First-principles data

- CsLiMnTe2 (No. 119), Ga at the Mn position, 1 of 5 replaced: r²SCAN (remark: not the ground state) substitution energy 1.1 eV
- C54 TiSi2 (Fddd): HSE density of states within about 0.2 eV of the Fermi level 0.287 states/eV per atom
- Ag4La5(010) slab (No. 12), thickness t = 4.0 Å: vdW-DF-cx density of states within about 0.2 eV of the Fermi level 1.466 states/eV per atom
- At2Pb (No. 186), two-dimensional structure, 2-layer: r2SCAN+rVV10 mean electron mass 0.19 electron masses
- Cr2TaW (No. 225): OFR2 density of states within about 0.4 eV of the Fermi level 0.630 states/eV per atom
- VRh5 (Cmmm), (010) surface, 11.2 Å film: GGA-PBEsol surface energy 2.5 J/m²
- lutetium sesquitelluride(001) slab (No. 70), thickness t = 12.6 Å: GGA-PBEsol electron affinity 4.0 eV
- NbRh (No. 51): r²SCAN volume 16 Å³ per atom [experimental value: NbRh (P4/mmm): volume = 15.38 Å³/atom (diffraction)]